Computed values

Q: What does RPBE give for the (001) surface of Nb3Cu2Ag2 [Fmmm] (slab: large)?
A: The adsorption energy of O by RPBE is 2.07 eV.

Task: estimate the DFT (r2SCAN) result for the (2 2 1) surface plane of Cu3Au-type Pd3Sn.
Answer: work function 4.5 eV

Q: What does DFT (r2SCAN) give for Ca3SiO5 [P4/nmm]?
A: The volume is 14 Å³ per atom.
In experiments on Ca3SiO5 (Cm), the volume is 13.36 Å³/atom (diffraction).

Task: estimate the r2SCAN+rVV10 result for a substitutional P impurity at the S site in AgCuInGaS4 [I-4].
Answer: room-temperature width of the acceptor's emission band 0.18 eV

Q: What does hybrid DFT (HSE06) give for InGaAl2N4 [I-4]?
A: The volume is 12 Å³ per atom.

Task: estimate the DFT (r2SCAN) result for Ca2Pt4Ge3 [Cmce].
Answer: volume 18 Å³ per atom

Task: estimate the DFT (r2SCAN) result for corundum-type Mg4Ta2O9 [P-3c1].
Answer: hole self-trapping energy 0.86 eV and depth of the self-trapped hole's level 2.26 eV

Task: estimate the DFT (r2SCAN) result for the (10-10) surface plane of MgCu2Be3 [P6/mmm].
Answer: surface energy 1.8 J/m²